We ran DFT (PBE) on the (100) surface of Ga3P2As (I-4m2) (7.7 Å film) and found that its computed smallest direct gap is 1.567 eV.

We ran HSE06@PBE on the thallium iodide TlI (No. 63) and found that its computed smallest direct gap is 2.530 eV. Experimentally, TlI (Cmcm) has a band gap of 2.8 eV.

When a (001) slab of ST12 Ge (d_slab = 5.4 Å, hydrogen termination) is calculated with HSE06 hybrid DFT, the computed smallest direct gap is 2.648 eV.

When a (112̄0) slab of CdSiNSb (No. 156) (slab thickness = 3.9 Å) is calculated with r2SCAN meta-GGA, the computed smallest direct gap is 1.969 eV.

We ran DFT (PBEsol) on a (112̄0) slab of ordered Ba₀.₅Ca₀.₅F₂ (No. 166) (slab thickness = 10.3 Å) and found that its computed smallest direct gap is 5.529 eV.

When a sheet of BiSb₃SeTe₅ (No. 8) (1L) is calculated with DFT-LDA, the computed smallest direct gap is 0.878 eV.

We ran HSE06@PBE on a sheet of 1T-HfS₂ (1L) and found that its computed smallest direct gap is 3.172 eV.

We ran HSE06@PBE on a sheet of ordered HfS₀.₇₅Se₁.₂₅ (No. 8) (1L) and found that its computed smallest direct gap is 1.513 eV.

We ran PBE0+D3(BJ)-ATM on the (010) surface of NbVO5 (Cm) (9.2 Å film) and found that its computed smallest direct gap is 4.136 eV.

We ran HSE06 hybrid DFT on a (001) film of barium chloride BaCl₂ (~9 Å thick, outermost Cl replaced by I) and found that its computed smallest direct gap is 5.463 eV.

When a (100) slab of SrCdSbF (No. 129) (slab thickness = 8.9 Å) is calculated with HSE06@PBE, the computed smallest direct gap is 1.082 eV.

When a sheet of Ge2SSe (Pmc21) (2 layers) is calculated with HSE06@PBE, the computed smallest direct gap is 1.662 eV. In the lab, bulk Ge2SSe (alloy, Pnma) shows a smallest direct gap of 1.38 eV (polarised absorption and photoreflectance).

When Ge5S2Te3 (Cm) is calculated with DFT (PBEsol), the computed smallest direct gap is 0.413 eV.

We ran HSE06@PBE on a (001) film of Na₃PS₄ (~14 Å thick, indexed on the ordered crystal's axes, outermost S replaced by Se) and found that its computed smallest direct gap is 3.234 eV.

We ran DFT (PBEsol) on the (100) surface of orthorhombic ZnGeN2 (Pna21) (5.4 Å film) and found that its computed smallest direct gap is 1.657 eV. As measured, bulk ZnGeN2 (Pna21) has a band gap of 3.3 eV (approximate value).

When a sheet of BiIn₂SbTe₆ (No. 8) (1L) is calculated with r2SCAN+rVV10, the computed smallest direct gap is 0.221 eV.